At the HSEsol level, Ba$_2$GeP$_2$ (space group P2$_1$/c) shows a calculated minimum direct energy gap of 1.14 eV, a crystallographic density D$_x$ of 4.73 g/cm³ and a decomposition energy (negative if stable) of -19 meV/atom.
At the HSE06 hybrid DFT level, MgAl2SiN4 (space group Pmn21) shows a calculated minimum direct energy gap of 5.81 eV.
At the HSE06 hybrid DFT level, HgLiCl$_3$ (space group Pnma) shows a calculated minimum direct energy gap of 4.02 eV.
According to HSE06 hybrid DFT, MnCa$_3$O$_4$ (space group C2/m) has a calculated minimum direct energy gap of 4.38 eV.
At the HSE06 hybrid DFT level, MgGaON (space group Pca21) shows a calculated minimum direct energy gap of 3.44 eV, a crystallographic density D$_x$ of 4.39 g/cm³ and a decomposition energy (negative if stable) of 121 meV/atom.
According to HSE06 hybrid DFT, BaAsF (space group P2$_1$/m) has a calculated minimum direct energy gap of 0.63 eV.
At the HSE06 hybrid DFT level, GaHg$_2$AgTe$_4$ (space group I$\bar{4}$2m) shows a calculated minimum direct energy gap of 0.55 eV and a calculated fundamental gap including spin–orbit effects of 0.27 eV.
At the HSE06 hybrid DFT level, Mg2GeSiN4 (space group I-42m) shows a calculated minimum direct energy gap of 3.93 eV.
At the HSE06 hybrid DFT level, PbS3 (space group P21/m) shows a calculated minimum direct energy gap of 1.37 eV.
At the HSE06 hybrid DFT level, HgMgGe$_2$P$_4$ (space group I$\bar{4}$) shows a calculated minimum direct energy gap of 1.83 eV.
At the r2SCAN+U level, Ba2CaRhV2F14 (space group C2/c) shows a calculated minimum direct energy gap of 1.73 eV.
According to HSE06 hybrid DFT, Ba3Gd2O5(O2) (space group C2/m) has a calculated minimum direct energy gap of 4.33 eV and a calculated fundamental gap including spin–orbit effects of 4.30 eV.
At the HSE06 hybrid DFT level, CsPrCdTe3 (space group Cmcm) (remark: 4f levels left out) shows a calculated minimum direct energy gap of 2.22 eV.
According to HSE06 hybrid DFT, InHg$_2$CuSe$_4$ (space group I$\bar{4}$) has a calculated minimum direct energy gap of 0.28 eV, a crystallographic density D$_x$ of 6.87 g/cm³ and a decomposition energy (negative if stable) of 0 meV/atom.
According to r2SCAN+U, Li4Mo3O8 (space group C2) has a calculated minimum direct energy gap of 1.47 eV.
At the r2SCAN+U level, BiNiO4 (space group I41md) shows a calculated minimum direct energy gap of 0.30 eV.
At the HSE06 hybrid DFT level, ZnCdMg$_2$S$_4$ (space group Pmn2$_1$) shows a calculated minimum direct energy gap of 3.53 eV, a calculated fundamental gap including spin–orbit effects of 3.50 eV, a crystallographic density D$_x$ of 3.25 g/cm³ and a decomposition energy (negative if stable) of 11 meV/atom.
At the HSE06 hybrid DFT level, LiKS (space group P4/nmm) shows a calculated minimum direct energy gap of 4.30 eV.
According to HSE06 hybrid DFT, orthorhombic BaTiOF₄ (space group No. 57) has a calculated minimum direct energy gap of 5.19 eV and a calculated fundamental gap including spin–orbit effects of 5.19 eV.
At the HSE06 hybrid DFT level, ilmenite-type magnesium metastannate shows a calculated minimum direct energy gap of 4.77 eV.
At the HSE06 hybrid DFT level, delafossite CuGaO2 (space group R-3m) shows a calculated minimum direct energy gap of 3.79 eV. When CuGaO2 (Pna21) is measured, the band gap is 1.47 eV (powder, diffuse reflectance absorption edge).
According to r2SCAN meta-GGA, HfCa$_6$O$_8$ (space group Fm$\bar{3}$m) has a calculated minimum direct energy gap of 4.70 eV.
At the r2SCAN meta-GGA level, Ag$_2$GeTeS$_2$ (space group Cmc2$_1$) shows a calculated minimum direct energy gap of 0.81 eV.
At the HSE06 hybrid DFT level, bismuth tungstate (space group Aea2) shows a calculated minimum direct energy gap of 3.32 eV and a calculated fundamental gap including spin–orbit effects of 3.31 eV.